Simulation summary

ZrIr in Cmcm
functional: AM05
density of states within about 0.2 eV of the Fermi level: 0.804 states/eV per atom

Au₄Al₂Sn₃BiSb₂ in I4̄2m
functional: r2SCAN+SOC
density of states within about 0.4 eV of the Fermi level: 0.375 states/eV per atom

La₂Ga₂Te₃Se in Pm
functional: PBEsol
volume: 27.0 Å³ per atom

TiNbP2 in P-3m1, on the lattice of TiWP2
functional: PBEsol+SOC
density of states within about 0.2 eV of the Fermi level: 0.639 states/eV per atom
mean Fermi velocity: 3.451 10⁵ m/s

MgSc₂Ag in Fm3̄m
functional: PBEsol+SOC
density of states within about 0.2 eV of the Fermi level: 1.112 states/eV per atom
mean Fermi velocity: 2.578 10⁵ m/s

ZrPdNiAl in F4̄3m
functional: SevenNet-0 (machine-learned potential)
volume: 15.7 Å³ per atom

chalcopyrite copper indium disulfide, +3% equibiaxial strain in (001)
functional: r2SCAN
remark: without LO-TO splitting
highest zone-center phonon: 306 cm⁻¹
measured: unstrained CuInS2 (I-42d): highest zone-centre phonon 328 cm⁻¹ (infrared spectroscopy)

MgNb₂B₆ in P6/mmm
functional: PBEsol
bulk modulus: 254 GPa

ordered Rb₂S₀.₅Se₀.₅ in R3̄m
functional: PBEsol
shear modulus (Hill average): 7.44 GPa
Young's modulus (Hill average): 19.42 GPa
elastic constant C11: 25.91 GPa
elastic constant C12: 11.40 GPa
elastic constant C13: 12.25 GPa

Pd2InF8 in C2/m
functional: rVV10
density of states within about 0.4 eV of the Fermi level: 0.262 states/eV per atom

InAlPAs in R3m
functional: PBEsol
lowest optical phonon at the zone centre (negative if imaginary): 59.79 cm⁻¹
mean lattice thermal conductivity at 300 K: 32.00 W/(m K)
lattice thermal conductivity across the c axis at 300 K: 34.52 W/(m K)
lattice thermal conductivity along the c axis at 300 K: 26.98 W/(m K)
mean lattice thermal conductivity at 300 K with a single isotope of each element: 32.10 W/(m K)

Zr₂CN in Pmmn
functional: r2SCAN
electron-phonon coupling constant λ: 0.397
electrons' mean free path at 300 K: 10.33 nm